Simulation summary

| Compound | Symmetry | Method | Cell parameter a [Å] | lab value |
|---|---|---|---|---|
| Rh2Ho | #227 | HSE06+D3 | 7.333 | a = 7.425 Å (diffraction) |
| K2ZnC4N4 | #227 | optB88-vdW | 12.454 | a = 12.57 Å (H1_1 (spinel type), diffraction) |